compound  space group  case  method  result  experiment
trigonal Al2Bi2Se5  No. 164  -  r²SCAN  near-Fermi-level density of states (DOS, window half-width ≈ 0.2 eV) 0.285 states/eV per atom  -
C18H12P4  P-1  at 1 GPa  LDA  calculated VBM–CBM gap 0.7 eV  -
Pb4TiRuO8  Cmmm  -  MACE-MPA-0 (machine-learned potential)  enthalpy of formation -1.6 eV atom⁻¹  -
CsIn3  I-4m2  -0.5% uniaxial strain along [001]  GGA-PBEsol  average volume per atom 34 Å^3/atom  unstrained CsIn3 (I-4m2): volume = 34.77 Å³/atom (diffraction)
Mg2CrTaN4  P2/m  +0.75% uniaxial strain along [100]  HSE  largest atomic spin magnetic moment 2.800 μB; strain energy Es 0.705 meV/atom; uniaxial stress (+ tensile, − compressive) 3.213 GPa  -
orthorhombic AgSn  No. 65  -  GGA-PBEsol  average volume per atom 23 Å^3/atom  -
tetragonal Sr2IrPt3Tl4  No. 115  -  r²SCAN+SOC  average volume per atom 24 Å^3/atom  -
In2AlAs3  I4/mmm  -  GGA-PBEsol  single-crystal elastic constant C33 151.0 GPa; single-crystal elastic constant C44 14.49 GPa; νH 0.339; longitudinal sound velocity vl (polycrystalline) 4.226 km s⁻¹; aggregate shear-wave velocity VS 2.084 km s⁻¹; ΘD (elastic) 251.9 K  -
SrCd3Au4  P3m1  -  PET-OMAD-S (machine-learned potential)  lowest zone-center optical phonon frequency (negative if imaginary) 31.42 cm⁻¹  -
tetragonal Ta2Co2AlAs  No. 122  -  HSE  average volume per atom 15 Å^3/atom  -
hexagonal BaCaPH  No. 186  -  HLE17  me* 1.56 m_e  -
rhombohedral PbAl2ZrO6  No. 155  -  r²SCAN+rVV10  average volume per atom 10 Å^3/atom  -
Ta5VRhNi  Pmm2  -  r²SCAN  near-Fermi-level density of states (DOS, window half-width ≈ 0.2 eV) 0.735 states/eV per atom  -
rhombohedral Hf2Mo2TiO10  No. 160  -  CHGNet 0.3.0 (machine-learned potential)  average volume per atom 10 Å^3/atom  -
triclinic C6H5NO2  No. 2  at p = 2 GPa  M06-SX  calculated VBM–CBM gap 4.6 eV  -
SrY2S3  P-3m1  P3m1 order with 33% unlike pairs  r²SCAN  average volume per atom 23 Å^3/atom  -